- CdSrK$_{2}$Sb$_{2}$ [Pmc2$_{1}$]: r²SCAN formation energy -0.8 eV/atom
- calcium metavanadate [C2/m]: r2SCAN+rVV10 formation energy -2.8 eV/atom [observed: formation enthalpy = -2329 kJ/mol (298 K, Kubaschewski's thermochemical tables)]
- BAsO$_{3}$ [R3c]: r2SCAN+rVV10 formation energy -1.9 eV/atom
- Zn$_{4}$Pt$_{4}$Ba [I4/m], spin-restricted: r2SCAN+rVV10 formation energy -0.5 eV/atom
- NbCu$_{4}$S$_{4}$Cl [Ima2]: r2SCAN+rVV10 formation energy -0.7 eV/atom
- AcCdInO4 [Pnma]: r²SCAN formation energy -2.3 eV/atom
- Be$_{2}$AuCo$_{2}$ [I4/mmm]: r²SCAN formation energy -0.1 eV/atom
- CoAsTe [Pbca]: r²SCAN formation energy -0.2 eV/atom
- Zn$_{2}$NH$_{2}$Cl$_{3}$ [C2]: r²SCAN formation energy -1.0 eV/atom
- lithium orthovanadate [I$\bar{4}$2m]: GGA-PBEsol formation energy -2.4 eV/atom
- Ta$_{2}$BaKO$_{6}$ [Fm$\bar{3}$m]: r²SCAN formation energy -3.1 eV/atom
- B$_{3}$O$_{4}$F [Pca2$_{1}$]: r²SCAN formation energy -2.6 eV/atom